In$_2$SeS [No. 164] / HSE06 / calculated energy band gap: 1.21 eV
Ta$_2$O$_5$ [No. 55] / HSE06@PBE / calculated energy band gap: 4.87 eV; vs experiment: Ta2O5 (phase not stated): band gap = 4.0 eV (approximate)
SnGeO$_4$ [No. 65] / HSE06@PBE / calculated energy band gap: 2.35 eV
WPt [No. 123], -3% uniaxial strain along [110] / PBE / calculated energy band gap: 0.00 eV
GeO2 [P6422], on the lattice of TiO2 / PBEsol / calculated energy band gap: 1.41 eV; vs experiment: unstrained GeO2 (rutile, P42/mnm): band gap = 4.68 eV
La$_3$ScO$_6$ [No. 38] / PBEsol+U / calculated energy band gap: 3.62 eV
AgLiSb2F12 [R-3m], at 2.5 GPa / PBE / calculated energy band gap: 1.44 eV
Pb$_2$ZrTiO$_6$ [No. 99], -3% biaxial strain in the (001) plane, other dimensions held / revPBE / calculated energy band gap: 2.41 eV
WS$_2$, freestanding sheet, -2% biaxial strain in its plane / HSE06 / calculated energy band gap: 2.49 eV
wurtzite InAs / r2SCAN+rVV10 / calculated energy band gap: 0.18 eV; vs experiment: InAs (wurtzite, P63mc): band gap = 0.48 eV (nanostructure, 10 K, polarized photocurrent spectroscopy)
MgCd$_2$SeTe$_2$ [No. 8], -1.5% uniaxial strain along [010] / r2SCAN+D4 / calculated energy band gap: 1.52 eV
KLiBi$_2$O$_6$ [No. 155] / PBE / calculated energy band gap: 0.26 eV
MoS2, sheet, -0.5% uniaxial strain along a shortest lattice vector / PBE0@PBE / calculated energy band gap: 2.86 eV
CaH$_2$ [No. 225], at 3 GPa / TASK / calculated energy band gap: 1.70 eV
cubic SrRuO3 [Pm-3m] / PW91 (remark: not the ground state) / calculated energy band gap: 0.00 eV; vs experiment: SrRuO3 (Pnma): band gap = 0 eV (a metal, no gap)
Cu$_2$Te [No. 15] / PBE / calculated energy band gap: 0.34 eV; vs experiment: Cu2Te (phase not stated): optical gap = 1.08 eV
AuCu$_5$Sn$_6$ [No. 12], +1.5% biaxial strain in the (010) plane / BLYP / calculated energy band gap: 0.00 eV
SnSiGe2 [P3m1], -2.4% uniaxial strain along [11-20] / PBE / calculated energy band gap: 0.00 eV
SnGeSb$_4$Se$_8$ [No. 8], +1.5% biaxial strain in the (010) plane / PBEsol / calculated energy band gap: 0.00 eV
Nb2O5 [I4/mmm] / PBEsol / calculated energy band gap: 0.99 eV; vs experiment: Nb2O5 (amorphous): band gap = 3.4 eV
MoTiTe$_4$ [No. 123] / vdW-DF-cx / calculated energy band gap: 0.00 eV
Ba$_2$AlTaO$_6$ [No. 123], on the lattice of Sr2AlTaO6 / r2SCAN+rVV10 / calculated energy band gap: 1.13 eV
NbV$_2$Si$_6$ [No. 21] / PBE / calculated energy band gap: 0.00 eV
Si$_5$GeN$_8$ [No. 9] / r²SCAN / calculated energy band gap: 4.85 eV
chloromagnesite (MgCl$_2$), +1% biaxial strain in the (0001) plane / WC / calculated energy band gap: 5.32 eV; vs experiment: unstrained MgCl2 (R-3m): band gap = 9.2 eV
MoSeTe [No. 160] / PBE0@PBE / calculated energy band gap: 1.61 eV
tetragonal PbTiO$_3$ [No. 99], at 16 GPa / GLLB-SC / calculated energy band gap: 2.91 eV
Li4TeO5 [P-1], -4.5% biaxial strain in the (010) plane / PBE0@PBE / calculated energy band gap: 5.60 eV
ZrTiO$_4$ [No. 115] / PBEsol0 / calculated energy band gap: 4.67 eV; vs experiment: ZrTiO4 (alloy, Pbcn): band gap = 3.65 eV (diffuse reflectance at room temperature)
GeSi$_3$ [No. 156], +3% biaxial strain in the (0001) plane, other dimensions held / HSE06@PBE / calculated energy band gap: 0.71 eV
CsKBr2 [P-3m1], -0.75% biaxial strain in the (0001) plane / HSE06+D3(BJ) / calculated energy band gap: 5.55 eV
B$_2$AlP$_2$As [No. 156], +2.4% uniaxial strain along [0001] / GW (G0W0 from PBE) / calculated energy band gap: 1.09 eV